First-principles data

## monoclinic silver(I) carbonate (C2/m, #12), pressurized to 7.5 GPa
PET-OMat-S (machine-learned potential) results
volume: 11.9 Å³/atom
lab value: Ag2CO3 (P21/m) at ambient pressure: volume = 12.57 Å³/atom (diffraction)

## VSSe, sheet, on the lattice of MoSSe
PBEsol results
mean distance to the nearest neighbour: 2.380 Å
height between the outermost atoms: 3.073 Å
mean distance from the V site to its 6 nearest neighbours: 2.405 Å

## rhombohedral LiInPCl (R3m, #160)
GW (G₀W₀@PBE) results
computed smallest direct gap: 2.250 eV

## orthorhombic Li2AgF4 (Cmmm, #65)
SevenNet-0 (machine-learned potential) results
energy of formation: -2.10 eV/atom

## rhombohedral carbon (R-3m, #166), input structure: variant 2 in space group R-3m
r²SCAN+rVV10 results
volume: 8.9 Å³/atom
lab value: C (Fd-3m): volume = 5.67 Å³/atom (323 K, diffraction)

## monoclinic SnGe2O6 (C2, #5)
vdW-DF-cx results
remark: doubtful
hole mass (harmonic mean over directions): 5.001 m_e

## trigonal ZnSiCl6 (P-3, #147)
HSE06 results
computed band gap: 2.97 eV

## ScGe2SbSe5 (P3m1)
LDA results
computed band gap: 0.57 eV

## lonsdaleite silicon, -2.25% biaxial (0001) strain at constant perpendicular cell length
HSE06@PBE results
computed smallest direct gap: 2.051 eV
lab value: unstrained Si (Fd-3m): smallest direct gap = 3.48 eV

## Mg2GeO4 (P-3m1), +1% biaxial strain in the (0001) plane
PBE results
mean electron mass: 0.37 m_e

## rhombohedral YScIn2N4 (R-3m, #166), -1.5% [11-20] uniaxial strain
r2SCAN results
energy relative to the unstrained cell: 2.674 meV/atom
uniaxial stress, positive in tension: -4.560 GPa

## palladium
GFN1-xTB (tight binding) results
volume: 15.8 Å³/atom
lab value: volume = 14.71 Å³/atom (diffraction)

## epsilon-titanium dihydride (I4/mmm, #139)
LDA results
density of states within about 0.2 eV of the Fermi level: 0.404 states/eV per atom
mean Fermi velocity: 2.395 10⁵ m/s

## monoclinic ordered Cs0.5K0.5Cr2As2 (C2/m, #12), pressurized to 2 GPa
PBE results
volume: 20.3 Å³/atom

## trigonal cesium bismuth bromide, +1.5% [1-100] uniaxial strain
PET-MAD-S 1.6 (machine-learned potential) results
energy relative to the unstrained cell: 0.349 meV/atom
uniaxial stress, positive in tension: 0.195 GPa

## hexagonal WTiSe2Te2 (P-6m2, #187)
vdW-DF-C09 results
volume: 22.8 Å³/atom

## PbHfO2S (P4/mmm), at 6 GPa
PBE results
remark: without LO-TO splitting
top optical phonon: 509 cm-1

## tetragonal TlNaBa2I6 (P4/mmm, #123)
PBEsol results
volume: 57.8 Å³/atom

## orthorhombic RuPd2Co3Si3 (Amm2, #38)
PBEsol results
volume: 12.1 Å³/atom

## zinc(II) selenide
PBEsol results
bulk modulus: 65 GPa
lab value: bulk modulus = 64 GPa

## cubic rubidium bromide (F-43m, #216)
PBEsol results
energy of formation: -1.75 eV/atom
lab value: RbBr (Fm-3m): formation enthalpy = -389 kJ/mol (298 K)

## trigonal Cd5ZnO6 (P-3m1, #164), pressurized to 10 GPa
r2SCAN results
lattice constant a: 3.218 Å
lattice constant c: 15.91 Å
density: 8.416 g/cm³
mean distance to the nearest neighbour: 2.270 Å
shortest distance from Zn to its first shell of neighbours: 2.160 Å
longest distance from Zn to its first shell of neighbours: 2.160 Å

## monoclinic CdSn2O3 (C2/m, #12), -1.2% [010] uniaxial strain
PBEsol results
computed band gap: 1.04 eV

## trigonal ordered ZnTe0.25S0.25Se0.5 (P3m1, #156), +2% biaxial (0001) strain at constant perpendicular cell length
r2SCAN results
remark: doubtful
energy relative to the unstrained cell: 8.160 meV/atom

## tetragonal PtPdSi (I-4m2, #119)
PBEsol results
volume: 15.2 Å³/atom

## ruthenium metal
PET-OMat-S (machine-learned potential) results
volume: 13.8 Å³/atom
lab value: volume = 13.57 Å³/atom (diffraction)

## trigonal ordered GaTe0.5Se0.25S0.25 (P3m1, #156), ε_biax = -1.2% in the (0001) plane
LDA results
volume: 25.4 Å³/atom

## alpha-quartz silicon dioxide, +3% biaxial (0001) strain at constant perpendicular cell length
r²SCAN+D3(BJ)-ATM results
computed band gap: 6.44 eV
lab value: unstrained SiO2 (quartz, P3121): band gap = 9.0 eV (approximate)

## CaBaTi2O6 (P4/mmm)
MACE-MPA-0 (machine-learned potential) results
volume: 12.4 Å³/atom

## PdAg (Pm)
EAM (force field) results
volume: 15.7 Å³/atom

## cubic tantalum(IV) sulfide (Pa-3, #205)
r2SCAN results
volume: 18.6 Å³/atom
lab value: TaS2 (Fmm2): volume = 35.06 Å³/atom (diffraction)

## MgHgSeTe (R3m)
r2SCAN results
lowest optical phonon at the zone centre (negative if imaginary): 32.56 cm⁻¹